{"formula": "delafossite CuGaO2", "sg": "R-3m", "case": "+3.6% uniaxial strain along [0001]", "xc": "GW (G₀W₀@PBE)", "calculated minimum direct band gap [eV]": 2.699, "experiment": "unstrained CuGaO2 (Pna21): band gap 1.47 eV (powder, diffuse reflectance absorption edge)"}
{"formula": "trigonal CaZn₂Sb₂", "sg": "P3̄m1, No. 164", "case": "-2% (0001) biaxial strain", "xc": "DFT-PBEsol", "average DOS within approximately ±0.2 eV of the Fermi level [states/eV per atom]": 0.030, "total energy per atom referenced to zero strain [meV atom⁻¹]": 6.869, "mean in-plane normal stress in the tension-positive convention [GPa]": -2.334}
{"formula": "Zn2SSe", "sg": "P3m1", "case": "+1.6% biaxial strain in the (0001) plane, other dimensions held", "xc": "DFT-PBEsol", "remark": "without LO-TO splitting", "ω_max(Γ) [1/cm]": 293}
{"formula": "cubic Na₄IBr₃", "sg": "Pm3̄m, No. 221", "xc": "DFT-PBEsol", "birefringence Δn (ne − no)": 0.000}
{"formula": "hexagonal NiAg₃", "sg": "P6̄m2, No. 187", "xc": "DFT-PBE", "average DOS within approximately ±0.2 eV of the Fermi level [states/eV per atom]": 0.568, "⟨vF⟩ [10⁵ m/s]": 5.399}
{"formula": "ScAlN2", "sg": "P3m1", "case": "-3% biaxial strain in the (0001) plane", "xc": "LAK", "orientationally averaged effective hole mass (harmonic average) [m₀]": 1.756, "total energy per atom referenced to zero strain [meV atom⁻¹]": 23.07, "mean in-plane normal stress in the tension-positive convention [GPa]": -9.235}
{"formula": "HfSiC2", "sg": "P-4m2", "case": "+2% biaxial strain in the (001) plane, other dimensions held", "xc": "DFT-PBEsol", "total energy per atom referenced to zero strain [meV atom⁻¹]": 11.45, "mean in-plane normal stress in the tension-positive convention [GPa]": 7.120}
{"formula": "alpha-AlH₃", "case": "under 3 GPa pressure", "xc": "DFT-PBEsol", "cell volume per atom [Å^3/atom]": 7.5, "experiment": "AlH3 (Pnnm) at ambient pressure: volume 9.52 Å³/atom (293 K, diffraction)"}
{"formula": "trigonal BeMgZnTe₃", "sg": "P3m1, No. 156", "xc": "DFT-PBEsol", "elastic stiffness c13 [GPa]": 28.25, "elastic stiffness c33 [GPa]": 94.16, "elastic stiffness c44 [GPa]": 15.58, "isotropic Poisson ratio (VRH)": 0.311, "longitudinal wave velocity of the polycrystalline aggregate [km s⁻¹]": 3.911, "transverse elastic wave velocity in the polycrystal [km s⁻¹]": 2.046}
{"formula": "zinc-blende BeTe", "xc": "PET-OMAD-S (machine-learned potential)", "compression modulus [GPa]": 58, "experiment": "bulk modulus 66.8 GPa"}
{"formula": "trigonal GeSi₃", "sg": "P3m1, No. 156", "xc": "DFT (r2SCAN)", "conduction-band effective mass [m₀]": 0.28}
{"formula": "Nowotny–Juza LiZnP", "case": "-1.5% axial strain in the [001] direction", "xc": "GW (G₀W₀@PBEsol)", "calculated VBM–CBM gap [eV]": 1.63, "experiment": "unstrained LiZnP (F-43m): band gap 2.04 eV (optical measurement at room temperature)"}
{"formula": "vacancy-ordered double perovskite Cs2SnCl6", "sg": "Fm-3m", "case": "-1% biaxial strain in the (001) plane", "xc": "HSE06@PBE", "calculated VBM–CBM gap [eV]": 3.97, "experiment": "unstrained Cs2SnCl6 (Fm-3m): optical gap 4.89 eV (powder, diffuse reflectance)"}
{"formula": "cubic MgCu₂Ge", "sg": "Fm3̄m, No. 225", "xc": "DFT (r2SCAN)", "heat of formation [eV/atom]": 0.00}
{"formula": "orthorhombic CaBr₂", "sg": "Pnnm, No. 58", "case": "cell parameters taken from CaCl₂", "xc": "DFT-PBEsol", "orientationally averaged effective hole mass (harmonic average) [m₀]": 0.833}
{"formula": "BiIn2", "sg": "Fm-3m", "case": "on the lattice of AuIn2", "xc": "WC", "⟨vF⟩ [10⁵ m/s]": 7.923}
{"formula": "tetragonal HfH₂", "xc": "SCAN", "calculated VBM–CBM gap [eV]": 0.00}
{"formula": "diamond cubic Si", "sg": "Fd3̄m, No. 227", "case": "under 1.5 GPa pressure", "xc": "DFT-PBEsol", "average high-frequency dielectric constant": 13.31, "lattice thermal conductivity (κxx + κyy + κzz)/3 at room temperature [W/(m K)]": 127.7, "isotopically pure lattice thermal conductivity κ_pure at room temperature, averaged over x, y and z [W/(m K)]": 134.3, "directionally averaged long-wavelength refractive index": 3.648, "birefringence Δn (ne − no)": 0.000, "experiment": "Si (Fd-3m): thermal conductivity 1.45 W/(cm K), or 145 W/(m K) (n-type); Si (Fd-3m) at ambient pressure: electronic permittivity 11.7 (from n squared), refractive index 3.42 (at 4000 nm)"}
{"formula": "YNiSb", "sg": "F-43m", "case": "at 4.5 GPa", "xc": "PET-OMat-S (machine-learned potential)", "cell volume per atom [Å^3/atom]": 20.4, "experiment": "YNiSb (F-43m) at ambient pressure: volume 20.96 Å³/atom (diffraction)"}
{"formula": "cubic TaWTiRu", "sg": "F4̄3m, No. 216", "xc": "DFT (r2SCAN)", "remark": "without LO-TO splitting", "ω_max(Γ) [1/cm]": 291}
{"formula": "tetragonal GaAlSb₂", "sg": "P4̄m2, No. 115", "case": "-1.2% (001) biaxial strain", "xc": "DFT (r2SCAN)", "orientationally averaged effective hole mass (harmonic average) [m₀]": 0.132, "total energy per atom referenced to zero strain [meV atom⁻¹]": 2.477, "mean in-plane normal stress in the tension-positive convention [GPa]": -1.134}
{"formula": "cubic Laves phase LaRu₂", "xc": "DFT-PBE", "average DOS within approximately ±0.2 eV of the Fermi level [states/eV per atom]": 1.415}
{"formula": "MoWSi4", "sg": "Cmmm", "xc": "PET-OMat-S (machine-learned potential)", "compression modulus [GPa]": 209}
{"formula": "antiperovskite La₃AlN", "case": "cell parameters taken from La₃InN", "xc": "DFT-PBEsol", "electron-phonon coupling constant λ": 0.395, "electronic MFP λe (T = 300 K) [nm]": 5.637}
{"formula": "WSiC2", "sg": "P3m1", "xc": "DFT (LDA)", "heat of formation [eV/atom]": 0.30}
{"formula": "rhombohedral NaN₃", "sg": "R3̄m, No. 166", "case": "+3% [112̄0] uniaxial strain, lateral dimensions fixed", "xc": "DFT (r2SCAN)", "orientationally averaged effective hole mass (harmonic average) [m₀]": 2.202, "total energy per atom referenced to zero strain [meV atom⁻¹]": 1.337, "uniaxial stress σ (positive in tension) [GPa]": 1.179}
{"formula": "α-Mg", "case": "-3% (0001) biaxial strain", "xc": "PET-OMAD-S (machine-learned potential)", "cell volume per atom [Å^3/atom]": 21.4, "experiment": "unstrained Mg (P63/mmc): volume 23.79 Å³/atom (diffraction)"}
{"formula": "rhombohedral CaCN₂", "sg": "R3̄m, No. 166", "xc": "SevenNet-l3i5 (machine-learned potential)", "compression modulus [GPa]": 72}
{"formula": "tetragonal NbGeSb", "sg": "P4/nmm, No. 129", "xc": "rev-vdW-DF2", "average DOS within approximately ±0.2 eV of the Fermi level [states/eV per atom]": 0.304}
{"formula": "antifluorite Na₂Se", "xc": "GW (G₀W₀@PBE)", "calculated minimum direct band gap [eV]": 3.659}
{"formula": "2H-SiC", "sg": "P63mc", "case": "+1.6% biaxial strain in the (0001) plane", "xc": "Tersoff (force field)", "total energy per atom referenced to zero strain [meV atom⁻¹]": 9.486, "mean in-plane normal stress in the tension-positive convention [GPa]": 8.906}
{"formula": "VNbCB", "sg": "P3m1", "xc": "PET-MAD-S 1.6 (machine-learned potential)", "compression modulus [GPa]": 255}